Calculated properties

formula; system; method; volume [Å3/atom]; experiment
CrB-type BMn; +1% biaxial strain in the (001) plane; PET-OMat-S (machine-learned potential); 8.4; unstrained BMn (Pnma): volume = 8.59 Å³/atom (300 K, diffraction)